According to PBE0, a neutral Si monovacancy in Si₃As₄ (space group P4̄3m) (28-atom supercell) has a computed width of the largest electronic gap close to EF of 1.670 eV and a computed energy gap between occupied and unoccupied states of 1.670 eV. According to HSE, TlGaF₆ (space group R3̄) has a computed width of the largest electronic gap close to EF of 4.993 eV and a computed energy gap between occupied and unoccupied states of 4.993 eV. According to DD-RSH-CAM, TlHfS₂F (space group P2₁/m) has a computed width of the largest electronic gap close to EF of 2.604 eV and a computed energy gap between occupied and unoccupied states of 2.604 eV. According to LDA, Rb2LiInF6 (space group Fm-3m) has a computed width of the largest electronic gap close to EF of 5.390 eV and a computed energy gap between occupied and unoccupied states of 5.390 eV. According to HSE, MnBiSe₂I (space group C2/m) (remark: not the ground state) has a computed width of the largest electronic gap close to EF of 2.034 eV, a computed energy gap between occupied and unoccupied states of 2.034 eV and a maximum site-projected spin moment of 4.562 μB. At the HSE level, Ga₃Al₅As₈ (space group Cm) shows a computed width of the largest electronic gap close to EF of 1.878 eV and a computed energy gap between occupied and unoccupied states of 1.878 eV. According to HSEsol, HfPt₂S₃Se₃ (space group P3m1) has a computed width of the largest electronic gap close to EF of 0.713 eV and a computed energy gap between occupied and unoccupied states of 0.713 eV. At the DD-RSH-CAM level, K₂NaInAs₂ (space group C2/c) shows a computed width of the largest electronic gap close to EF of 1.584 eV and a computed energy gap between occupied and unoccupied states of 1.584 eV. According to HLE17, SnGe₃Si₂N₈ (space group R3̄m) has a computed width of the largest electronic gap close to EF of 2.036 eV and a computed energy gap between occupied and unoccupied states of 2.036 eV. According to GGA-PBEsol, a neutral Se-on-S antisite in BaLaCuS2Se (space group Cmcm) (36-atom cell) has a computed width of the largest electronic gap close to EF of 1.163 eV and a computed energy gap between occupied and unoccupied states of 1.163 eV. At the HSE level, a neutral Se antisite on the Te site (next to 3 W) in W₃MoSe₅Te₃ (space group P1) (24-atom supercell) shows a computed width of the largest electronic gap close to EF of 1.361 eV and a computed energy gap between occupied and unoccupied states of 1.361 eV. According to LC-ωPBE, Ge substituting for O (site 1 of 4) in CaGa4O7 (space group C2/c) (1 in 14) (remark: doubtful) has a computed width of the largest electronic gap close to EF of 7.083 eV. At the rVV10 level, a neutral Cd monovacancy in TlCdF₂Cl (space group P4mm) (30-atom supercell) shows a computed width of the largest electronic gap close to EF of 1.478 eV and a computed energy gap between occupied and unoccupied states of 1.478 eV. According to HSE, Ga₁₁SnP₄As₄Sb₄ (space group Cm) has a computed width of the largest electronic gap close to EF of 0.457 eV and a computed energy gap between occupied and unoccupied states of 0.000 eV. At the WC level, MgBeZn₂Te₄ (space group P3m1) shows a computed width of the largest electronic gap close to EF of 1.541 eV and a computed energy gap between occupied and unoccupied states of 1.541 eV. At the HSE level, O substituting for S (next to 1 In, 1 Mg and 2 Sc) in MgScInS₄ (space group Imma) (1 out of 16) shows a computed width of the largest electronic gap close to EF of 1.712 eV and a computed energy gap between occupied and unoccupied states of 1.712 eV. At the DD-RSH-CAM level, a neutral Te monovacancy in Rb₂KTeH (space group P4/mmm) (40-atom supercell) shows a computed width of the largest electronic gap close to EF of 2.327 eV and a computed energy gap between occupied and unoccupied states of 1.691 eV. According to r²SCAN+D3(BJ)-ATM, W substituting for Ru (site 1 of 3) in high-temperature Ru₂Ge₃ (1 out of 16) has a computed width of the largest electronic gap close to EF of 0.299 eV and a computed energy gap between occupied and unoccupied states of 0.000 eV. As measured, undoped Ru2Ge3 (high-temperature, P-4c2) has a band gap of 0.34 eV (thermal gap). At the HSE level, Si substituting for P (site 1 of 6) in In₄Ga₃P₆As (space group R3m) (1 out of 18) (remark: doubtful) shows a computed width of the largest electronic gap close to EF of 1.081 eV. According to TASK, a neutral S monovacancy in Sr₃SSe₂ (space group Immm) (30-atom supercell) has a computed width of the largest electronic gap close to EF of 2.603 eV and a computed energy gap between occupied and unoccupied states of 1.050 eV. According to HLE17, Ba substituting for Ac in Na₂AcBiSe₄ (space group P2/m) (1 out of 4) has a computed width of the largest electronic gap close to EF of 1.933 eV and a computed energy gap between occupied and unoccupied states of 0.000 eV. At the PBE0 level, a neutral Hf-on-Sn antisite (site 1 of 2) in HfSnS4 (space group P3m1) (48-atom cell) shows a computed width of the largest electronic gap close to EF of 2.133 eV and a computed energy gap between occupied and unoccupied states of 2.133 eV. At the HSE level, Sn substituting for Tl in Na₂TlFeO₄ (space group P2/m) (1 out of 4) (remark: doubtful: the run may have ended in a false, metastable or unconverged electronic or spin state) shows a computed width of the largest electronic gap close to EF of 2.334 eV, a computed energy gap between occupied and unoccupied states of 0.000 eV, a total magnetic moment per cell of 0.000 μB and a maximum site-projected spin moment of 4.106 μB. At the HSE level, Sb substituting for S (site 5 of 8) in MgCd₄Zn₃S₈ (space group P3m1) (1 out of 24) (remark: doubtful: a hybrid seldom loses a moment, so this one has probably kept a false state from its start) shows a computed width of the largest electronic gap close to EF of 1.128 eV, a computed energy gap between occupied and unoccupied states of 0.000 eV, a total magnetic moment per cell of 0.000 μB and a maximum site-projected spin moment of 0.000 μB. At the M06-SX level, Rh substituting for Re in ReSTe (space group F-43m) (1 in 16) shows a computed width of the largest electronic gap close to EF of 0.717 eV and a computed energy gap between occupied and unoccupied states of 0.717 eV. According to GGA-PBEsol, Li substituting for Mg (site 2 of 2) in Mg₂Cd₄SeTe₅ (space group Pmm2) (1 out of 4) has a computed width of the largest electronic gap close to EF of 1.078 eV and a computed energy gap between occupied and unoccupied states of 0.000 eV. At the HSE level, FrMnF₃ (space group Pm3̄m) shows a computed width of the largest electronic gap close to EF of 5.888 eV, a computed energy gap between occupied and unoccupied states of 5.888 eV and a maximum site-projected spin moment of 4.496 μB. At the HSE level, Bi substituting for Y in monoclinic yttrium orthoniobate (1 out of 4) shows a computed width of the largest electronic gap close to EF of 4.395 eV and a computed energy gap between occupied and unoccupied states of 4.395 eV. In the lab, undoped YNbO4 (monoclinic fergusonite, C2/c) shows a band gap of 4.55 eV (powder, UV-vis diffuse reflectance). At the BEEF-vdW level, Tl substituting for Sn (site 3 of 5) in CdSn₅O₆ (space group P1) (1 out of 15) shows a computed width of the largest electronic gap close to EF of 0.411 eV and a computed energy gap between occupied and unoccupied states of 0.000 eV. At the optB88-vdW level, AlB2N3 (space group P63mc) shows a computed width of the largest electronic gap close to EF of 4.071 eV and a computed energy gap between occupied and unoccupied states of 4.071 eV. At the GW (G0W0 from r²SCAN) level, a neutral Sb-on-Ga antisite in GaAl5As3Sb3 (space group Pm) (48-atom cell) shows a computed width of the largest electronic gap close to EF of 0.495 eV and a computed energy gap between occupied and unoccupied states of 0.312 eV. At the GW (G0W0 from r²SCAN) level, P substituting for O (site 2 of 4) in barium tellurate (BaTeO₄) (space group P2₁/c) (1 out of 32) shows a computed width of the largest electronic gap close to EF of 2.826 eV and a computed energy gap between occupied and unoccupied states of 2.826 eV.